Computed values

| Formula | Space group | System | Theory | Remark | Result | experimental value |
|---|---|---|---|---|---|---|
| ReS4V | - | freestanding sheet, -2% biaxial strain in its plane | BLYP | doubtful | hole mass (harmonic mean over directions) 1.596 m_e | - |
| BrCl3Cu4 | P3m1 | - | PET-MAD-S 1.6 (machine-learned potential) | - | volume 20.0 Å³ per atom | - |
| hcp Sc | P63/mmc | - | PBE | - | bulk modulus 54 GPa | bulk modulus = 56.6 GPa (CRC Handbook value) |
| Ge4Se7Sn4Te | Pm | +3% uniaxial strain along [100] | rVV10 | - | longest distance from Te to its first shell of neighbours 3.495 Å; mean transverse strain -0.915 % | - |